First-principles data

r2SCAN meta-GGA gives the (111) surface plane of Ti2RuIr (space group #123) a work function Φ of 4.50 eV.
r2SCAN meta-GGA predicts that Na7Be8MnSiO4(AsO4)7 (space group #5) has an energy above the lowest-energy combination of other phases of 16 meV atom⁻¹.
HSE06 hybrid DFT gives ZnCN2 (space group #122) a calculated bandgap of 4.94 eV. When it is measured, the band gap is 4.32 eV (indirect gap).
r2SCAN meta-GGA predicts that Hf3Ru2Tl2 (space group #139) has an enthalpy of formation of -0.36 eV per atom.